Calculated properties

Calculations on zinc-blende aluminum nitride (-0.75% uniaxial strain along [111]) with GW (G₀W₀@HSE06) yield a computed band gap of 5.31 eV. Experiment gives unstrained AlN (zinc blende, F-43m) a band gap of 5.34 eV (indirect).

With DD-r²SCANH, we obtain for ferroelectric lithium tantalate (+4.5% biaxial strain in the (0001) plane) a computed band gap of 5.73 eV. Experimentally, unstrained LiTaO3 (R3c) has an optical gap of 4.64 eV (single crystal, optical absorption).

With evGW0@r²SCAN, we obtain for tetragonal PTO (space group P4mm) (-2% uniaxial strain along [100]) a computed band gap of 3.91 eV.

With HSEsol, we obtain for LaLuNb2O8 (space group Cm) a computed band gap of 4.28 eV.

With HSEsol, we obtain for ordered Rb₀.₅Li₀.₅CuBr₂ (space group I222) a computed band gap of 3.48 eV.

Calculations on Sc₃Sb₂S (space group Immm) (on the lattice of Sc3As2S) with HSE06 yield a computed band gap of 0.00 eV.

Calculations on KRbNa2ZrS3Se (space group Cm) with GGA-PBEsol (remark: doubtful: the cells may differ in a second way, such as a distortion that only some of them made, so their differences needn't come from the stated change) yield a computed band gap of 2.95 eV.

Calculations on Cu₂ZnSiSe₂Te₂ (space group Fmm2) with HISS yield a computed band gap of 1.36 eV.

Calculations on KGaSi (potassium gallium silicide) (space group P6₃/mmc) with BEEF-vdW yield a computed band gap of 0.43 eV.

With HSE06, we obtain for Rb2AcYS4 (space group P2/m) (on the lattice of Rb2AcYSe4) a computed band gap of 3.59 eV.

Calculations on La₄SnSe₃ (lanthanum tin selenide) (space group I4/mmm) (+0.8% uniaxial strain along [100]) with LDA yield a computed band gap of 0.00 eV.

With HSE06, we obtain for Ca₂AuBi intermetallic (space group Fm-3m) (-2.25% biaxial strain in the (001) plane) (remark: doubtful: the gap is so narrow that the bands may be crossed or inverted) a computed band gap of 0.04 eV.

Calculations on NbO (space group Pm-3m) (+1% uniaxial strain along [111]) with LDA yield a computed band gap of 0.00 eV. Experiment gives unstrained NbO (Pm-3m) a band gap of 0 eV (a metal, no gap).

With rVV10, we obtain for ordered In₀.₁₂₅Ga₀.₈₇₅Se₀.₇₅S₀.₂₅ (space group P3m1) (at 1.5 GPa) a computed band gap of 0.33 eV.

With SCAN+rVV10, we obtain for MnCoRuSn intermetallic (space group Pmmm) a computed band gap of 0.00 eV.

Calculations on ordered AlAs₀.₄Sb₀.₆ (space group R-3m) (-1% biaxial strain in the (11-20) plane) with HSE06 yield a computed band gap of 0.00 eV.

With HSE06, we obtain for Sc₃As₂S (space group Immm) a computed band gap of 0.00 eV.

Calculations on ordered InP₀.₆As₀.₄ (space group Imm2) with HSE06 yield a computed band gap of 0.91 eV. In the lab, InP0.6As0.4 (alloy, F-43m) shows a band gap of 0.93 eV (film, 4 K, photoluminescence).

Calculations on WNb₅ intermetallic (space group C2/m) with HSE12s yield a computed band gap of 0.00 eV.

With AM05, we obtain for Ca₂LaNbO₆ (calcium lanthanum niobium oxide) (space group C2/m) a computed band gap of 2.91 eV.

Calculations on Ca2Ge2PAs3 (space group C2) with HSE06 yield a computed band gap of 1.21 eV.

With LDA, we obtain for Fe₂AlSi (iron aluminum silicide) (space group P4/mmm) a computed band gap of 0.00 eV.

With GW (G₀W₀@PBEsol), we obtain for Na₆OTe₂ (space group P-3m1) a computed band gap of 2.60 eV.

Calculations on Ti₂WNi intermetallic (space group Fm-3m) (+1.5% uniaxial strain along [001]) with HSE06 yield a computed band gap of 0.00 eV.